Computed values

| compound | space group | system | method | remark | result | observed |
|---|---|---|---|---|---|---|
| 3C-metallic silver | - | P = 2 GPa | optB88-vdW | - | DOS within ~0.2 eV of E_F 0.271 states/eV per atom; Fermi velocity averaged over the Fermi surface 14.17 10⁵ m/s | - |
| Zn2SSe | P-4m2, no. 115 | under uniaxial strain of -1.5% in the [100] direction, other dimensions fixed | DFT-PBEsol | without LO-TO splitting | highest-frequency Γ mode without LO–TO splitting 293 cm^-1 | - |
| EuGe2-type CaSi2 | P-3m1 | - | DFT-PBE | without LO-TO splitting | highest-frequency Γ mode without LO–TO splitting 422 cm^-1 | CaSi2 (layered Zintl phase, R-3m): highest zone-centre phonon = 415 cm⁻¹ (powder, Raman spectroscopy) |
| GaAlSb2 | R3m, no. 160 | under uniaxial strain of -1.5% in the [0001] direction | DFT-PBEsol | - | unit-cell parameter a 4.358 Å; lattice parameter c 20.95 Å; volumetric mass density 4.919 g/cm^3; average nearest-neighbor distance ⟨d_NN⟩ 2.641 Å; shortest bond length from Ga to its first coordination sphere 2.632 Å; distance from gallium to the furthest atom in its first coordination sphere 2.654 Å | - |